Simulation summary

* CdMg₂SSe₂ [#44]: hybrid DFT (HSE06) volume 26.0 Å³/atom
* MgS (magnesium sulphide) [#136], at 4 gigapascals: PET-OMat-S (machine-learned potential) volume 22.3 Å³/atom; vs experimental value: MgS (Fm-3m) at ambient pressure: volume = 17.61 Å³/atom (diffraction)
* Mo₂O₂IBr₃ [#1]: DFT (LDA) (remark: doubtful) volume 20.7 Å³/atom
* Ca₃LaFe₄C₄ [#107], ε_biax = -1% in the (100) plane: DFT (r2SCAN) volume 16.0 Å³/atom
* Nb₃Co₂In₃ [#189]: DFT (r2SCAN) volume 17.3 Å³/atom
* Rb₃SO₄F [#215]: SevenNet-l3i5 (machine-learned potential) volume 20.7 Å³/atom
* Ba2CaBi2 [P-3m1]: PET-OMAD-S (machine-learned potential) volume 41.7 Å³/atom
* Cs₂ThI₄Br₂ [#12]: PET-OMat-S (machine-learned potential) volume 49.8 Å³/atom
* Mg₂PdAuAl [#15]: MACE-MPA-0 (machine-learned potential) volume 18.4 Å³/atom
* SrLaZr2O6 [I-42m]: MACE-MPA-0 (machine-learned potential) volume 14.3 Å³/atom
* Ir2Cu2Pt [C2/m]: r2SCAN+rVV10 volume 13.4 Å³/atom
* L12 HfPt3 [Pm-3m]: DFT (LDA) volume 15.5 Å³/atom; vs experimental value: HfPt3 (P63/mmc): volume = 15.83 Å³/atom (diffraction)
* WPtRh [#107]: DFT (r2SCAN) volume 14.9 Å³/atom
* Rh₃PtAl₄ [#47], at 6 gigapascals: HSE12 volume 13.0 Å³/atom
* VNO₂F₆ [#65], at 2 gigapascals: optPBE-vdW volume 11.9 Å³/atom
* TiTa₂Ru₅Al₂ [#123]: DFT (LDA) volume 14.1 Å³/atom
* AgAlTe₂ (silver aluminium telluride) [#31]: DFT-PBEsol volume 30.1 Å³/atom; vs experimental value: AgAlTe2 (I-42d): volume = 29.31 Å³/atom (diffraction)
* Lu2SbTe [C2/m]: DFT-PBEsol volume 26.8 Å³/atom
* Sn₂O₃ (tin sesquioxide) [#12], ε_biax = -2% in the (001) plane: HSE06+D3(BJ) volume 14.7 Å³/atom
* cristobalite-type boron arsenate, ε_biax = -2.4% in the (110) plane: DFT (r2SCAN) volume 11.1 Å³/atom; vs experimental value: unstrained BAsO4 (I-4): volume = 11.26 Å³/atom (diffraction)
* CaFe₂Si₂ [#139], ε_[100] = +1%, uniaxial: hybrid DFT (HSE06) (remark: doubtful) volume 16.8 Å³/atom
* Al₃Ga₂PAs₄ [#44]: GFN1-xTB (tight binding) volume 22.3 Å³/atom
* Ta₂AgCl₁₂ [#2]: BEEF-vdW volume 28.8 Å³/atom
* SnHg₂TeSSe [#4]: DFT (r2SCAN) volume 32.6 Å³/atom
* In₂Ga₂PNAs₂ [#6]: HSEsol volume 20.8 Å³/atom
* Cd₃Zn₂Se₃STe [#8]: DFT-PBEsol volume 25.9 Å³/atom
* Hg₄CdSeTe₄ [#160]: r2SCAN+D3(BJ)-ATM volume 33.8 Å³/atom
* Y2HfC3 [I4/mmm]: DFT-PBEsol volume 14.5 Å³/atom
* LiCuSc₂S₄ [#121]: hybrid DFT (HSE06) volume 21.9 Å³/atom
* VMnGa [I4mm]: DFT (LDA) volume 12.0 Å³/atom
* Cd₃Hg₃S₂Se₄ [#156]: r2SCAN+D3(BJ)-ATM volume 27.7 Å³/atom
* Na2HgSiS4 [I-42m], -4.5% uniaxial strain along [110]: optPBE-vdW volume 24.4 Å³/atom